{"compound": "monoclinic Ag2MnCr2Se6", "space_group": "C2/m", "method": "r2SCAN meta-GGA", "volume [Å³/atom]": 21.5}
{"compound": "trigonal Zn7Ga4Al", "space_group": "P-3m1", "method": "r2SCAN meta-GGA", "volume [Å³/atom]": 15.5}
{"compound": "monoclinic Tl2NpPu2S6", "space_group": "C2/m", "method": "r2SCAN+rVV10", "volume [Å³/atom]": 28.8}
{"compound": "orthorhombic SrRh3Si2", "space_group": "Imma", "method": "r2SCAN meta-GGA", "volume [Å³/atom]": 16.5}
{"compound": "DyFe2Ge2", "space_group": "I4/mmm", "method": "r2SCAN meta-GGA", "volume [Å³/atom]": 16.6, "experiment": "volume 16.36 Å³/atom (diffraction)"}
{"compound": "rhombohedral Ba8PN3Br4", "space_group": "R-3m", "method": "r2SCAN+rVV10", "volume [Å³/atom]": 30.9}
{"compound": "monoclinic C12H32N2O9", "space_group": "C2", "method": "r2SCAN+rVV10", "volume [Å³/atom]": 7.8, "experiment": "volume 8.25 Å³/atom (120 K, diffraction)"}
{"compound": "orthorhombic Fe4Ni3Pt4", "space_group": "Immm", "method": "r2SCAN meta-GGA", "volume [Å³/atom]": 13.0}
{"compound": "Mg2Pd", "space_group": "I4/mcm", "method": "r2SCAN meta-GGA", "volume [Å³/atom]": 18.8}
{"compound": "monoclinic Ag2Zn2Al3", "space_group": "P21/c", "method": "r2SCAN meta-GGA", "volume [Å³/atom]": 16.8}
{"compound": "Pt2CuZn3", "space_group": "P-3m1", "method": "r2SCAN meta-GGA", "volume [Å³/atom]": 13.7}
{"compound": "TaVSi4", "space_group": "P2", "method": "r2SCAN meta-GGA", "volume [Å³/atom]": 13.5}
{"compound": "monoclinic Mn4Ni4GeSi3", "space_group": "Pm", "method": "r2SCAN meta-GGA", "volume [Å³/atom]": 12.2}
{"compound": "monoclinic Ba2CeAg5S6", "space_group": "C2/m", "method": "r2SCAN meta-GGA", "volume [Å³/atom]": 23.8}
{"compound": "KNaTlF5", "space_group": "C2/c", "method": "r2SCAN meta-GGA", "volume [Å³/atom]": 17.8}
{"compound": "tetragonal Mg14NiCrO16", "space_group": "P4/mmm", "method": "r2SCAN+U", "volume [Å³/atom]": 9.4}